With PET-OMat-S (machine-learned potential), we obtain for orthorhombic BeHg₃Te₄ (beryllium mercury telluride) (space group Amm2, orthorhombic) a volume per atom of 33.0 A^3/atom. With r2SCAN, we obtain for NaLiZnSe2 (space group C2/m) a volume per atom of 22.2 A^3/atom. Calculations on tetragonal Ba₅Mg intermetallic (space group P4/mmm, tetragonal) with r2SCAN yield a volume per atom of 59.0 A^3/atom. Calculations on rhombohedral Fe₈Al₃ intermetallic (space group R-3m, rhombohedral) with SevenNet-l3i5 (machine-learned potential) yield a volume per atom of 12.0 A^3/atom. Calculations on tetragonal NiHfAs₂ (nickel hafnium arsenide) (space group P4/nmm, tetragonal) with PET-OMat-S (machine-learned potential) yield a volume per atom of 16.3 A^3/atom. With GFN1-xTB (tight binding), we obtain for monoclinic MoWS₃ (molybdenum tungsten sulfide) (space group Pm, monoclinic) a volume per atom of 17.5 A^3/atom. Calculations on tetragonal Cs₂SnBr₄I₂ (space group I4/mmm, tetragonal) with PET-OMat-S+D3(BJ) (machine-learned potential) yield a volume per atom of 39.0 A^3/atom. Calculations on orthorhombic Co₆Ni₃Cu intermetallic (space group Amm2, orthorhombic) with PBEsol yield a volume per atom of 10.5 A^3/atom. With HSE06, we obtain for Hf5TiTe6 (space group P-62m) a volume per atom of 22.9 A^3/atom. With PBEsol, we obtain for orthorhombic SrPb₄Se₄S (space group Immm, orthorhombic) a volume per atom of 28.1 A^3/atom. Calculations on rhombohedral Cs₃Rb₂AuBi₂ intermetallic (space group R-3m, rhombohedral) with BEEF-vdW yield a volume per atom of 49.6 A^3/atom. With PBEsol, we obtain for monoclinic ordered Ru₈Si₀.₅Ge₀.₅ (space group C2/m, monoclinic) (remark: doubtful: it relaxed to a cell whose proportions differ from the given one's by over 8%) a volume per atom of 13.4 A^3/atom. With PBEsol, we obtain for Mg2Cd3S5 (space group I-4m2) a volume per atom of 23.8 A^3/atom. With PBEsol, we obtain for Ca2MgCo2 (space group C2/m) a volume per atom of 19.8 A^3/atom. With r2SCAN+rVV10, we obtain for CoNiSi (space group Pnma) a volume per atom of 10.4 A^3/atom. With PBEsol, we obtain for trigonal Pd₂Ga₂Al intermetallic (space group P-3m1, trigonal) a volume per atom of 15.9 A^3/atom. With PBEsol, we obtain for rhombohedral NaLiMn₂Cl₆ (sodium lithium manganese chloride) (space group R3, rhombohedral) a volume per atom of 21.2 A^3/atom. With PET-OMat-S (machine-learned potential), we obtain for monoclinic Sr₃MgC₈ (strontium magnesium carbide) (space group Cm, monoclinic) a volume per atom of 17.8 A^3/atom. With PET-OMat-S (machine-learned potential), we obtain for orthorhombic Ba₄Zn₂AgAl intermetallic (space group Pmm2, orthorhombic) a volume per atom of 36.7 A^3/atom. Calculations on TaNbAu4 (space group Cmmm) with HSE06 yield a volume per atom of 17.1 A^3/atom. Calculations on tetragonal Y₃Ru₂Zn intermetallic (space group P4/mmm, tetragonal) with PBEsol yield a volume per atom of 20.0 A^3/atom. With r2SCAN, we obtain for In2GaBSb4 (space group Pm) a volume per atom of 29.0 A^3/atom. Calculations on monoclinic Ba₂Ag₂S₂Se (space group C2/m, monoclinic) with MACE-MPA-0+D3(BJ) (machine-learned potential) yield a volume per atom of 28.1 A^3/atom. With PET-OMAD-S (machine-learned potential), we obtain for monoclinic Au₆Ag₂In intermetallic (space group C2/m, monoclinic) a volume per atom of 17.2 A^3/atom. Calculations on tetragonal Sc₄TiIr₅ intermetallic (space group P4/mmm, tetragonal) with PET-OMAD-S (machine-learned potential) yield a volume per atom of 15.9 A^3/atom. Calculations on rhombohedral CaMgP₂Te₆ (space group R3, rhombohedral) with rev-vdW-DF2 yield a volume per atom of 31.2 A^3/atom. Calculations on Rh4Co5 (space group I4/mmm) with PBEsol yield a volume per atom of 11.9 A^3/atom. Calculations on orthorhombic PbSiC₂ (space group Amm2, orthorhombic) with PET-MAD-S 1.6 (machine-learned potential) yield a volume per atom of 15.7 A^3/atom. With r2SCAN, we obtain for NbAl2W12 (space group I4/m) a volume per atom of 15.9 A^3/atom. Calculations on tetragonal Sr₄Ir₄Ga₂SiGe (space group I4mm, tetragonal) with BEEF-vdW yield a volume per atom of 23.7 A^3/atom. With r2SCAN, we obtain for orthorhombic TaVB₃ (tantalum vanadium boride) (space group Cmcm, orthorhombic) a volume per atom of 9.1 A^3/atom. With PET-OMat-S (machine-learned potential), we obtain for cubic barium boride (space group Pm-3m, cubic) a volume per atom of 11.2 A^3/atom. In experiments on BaB6 (Pm-3m), the volume is 11.11 Å³/atom (diffraction).